crystal  space group  case  method  cell volume per atom [Å³/atom]  lab value
Ga2SeTe2  Cc  -0.5% biaxial strain in the (010) plane  r2SCAN meta-GGA  30  -
CaF2  P42/mnm  -  PBEsol+D3(BJ)  15  CaF2 (Fm-3m): volume 13.59 Å³/atom (298 K, diffraction)
Mn2AlB2 MAB phase  -  -  r2SCAN meta-GGA  9  volume 9.35 Å³/atom (diffraction)
AgPtNiZn  I-4m2  -  AM05  14  -
Al6P2AsSb3  P3m1  +3% biaxial strain in the (11-20) plane  HSE06 hybrid DFT  26  -
RhTe5  Cmmm  at 1.5 GPa  DFT-LDA  27  -
MgZn4SeTe4  R3m  -  WC  28  -
BaPtAu4  Cmmm  at 4 GPa  r2SCAN meta-GGA  21  -
Sr2Mn2OS2F2  I4/mmm  -  vdW-DF2  18  -
MgNb2O5  Cmcm  -  r2SCAN meta-GGA  14  -
ZnTe  Pmmn  -  PET-OMat-S (machine-learned potential)  32  ZnTe (F-43m): volume 28.08 Å³/atom (diffraction)
ordered Sn0.6Ge0.2Si0.2  R3m  -  MACE-MPA-0 (machine-learned potential)  29  -